Simulation summary

Within DSH, Cu2Bi2O2SSe (P4mm) (+1.2% uniaxial strain along [001]) is found to have a calculated smallest direct gap of 1.662 eV. Experimentally, unstrained BiCuOS0.5Se0.5 (alloy, P4/nmm) has a band gap of 0.89 eV (infrared diffuse reflectance).
Within DSH, Rb2InBiI6 (#146) (at p = 2 GPa) is found to have a calculated smallest direct gap of 1.350 eV.